DFT results

With rSCAN, we obtain for CsBrF (I4/mmm) an electron effective mass of 1.59 mₑ.
Measurements on unstrained BN (hexagonal, AA' stacking, P63/mmc) find a highest zone-centre phonon of 1366 cm⁻¹ (Raman spectroscopy). Calculations on w-BN ((0001) plane strained biaxially by +0.75%) with GFN1-xTB (tight binding) (remark: without LO-TO splitting) yield a top zone-centre optical mode of 1026 cm-1.